Simulation summary

Mn2ZrGeO6 [R3]
functional: rigid-ion Morse (force field)
remark: without LO-TO splitting
highest Γ-point phonon frequency: 895 cm^-1

TaSiCSn [Pmm2]
functional: PET-OMat-S (machine-learned potential)
volume per atom: 17.1 Å3/atom

Nb2Pd3Se8 [Pbam], uniaxial [100] strain of -3.6%
functional: HSE06@PBE
calculated minimum direct band gap: 0.991 eV

tetragonal Ni2BaAs2 [I4/mmm], under 1.5 GPa
functional: GGA-PBEsol
density of states N(E) averaged over approximately E_F ± 0.2 eV: 0.775 states/eV per atom

monoclinic lithium zirconium oxide [C2/c], biaxial ε_∥ = -1.5%, (001) plane
functional: GGA-PBE
remark: doubtful
reciprocal of the direction-averaged inverse hole effective mass: 1.474 m₀

NiSi [Fm-3m]
functional: GFN1-xTB (tight binding)
volume per atom: 14.5 Å3/atom
measured: NiSi (Pnma): volume = 12.09 Å³/atom (diffraction)

pyrite-type platinum diphosphide, biaxial ε_∥ = -1.5%, (001) plane
functional: HSE06@PBE
calculated minimum direct band gap: 2.166 eV

Ni2PdPtSi4 [Pm], ε_biax = +2.4% in the (010) plane, all other strains zero
functional: GGA-PBEsol
density of states N(E) averaged over approximately E_F ± 0.2 eV: 0.290 states/eV per atom
half-trace of the in-plane stress tensor (compression negative): 8.434 GPa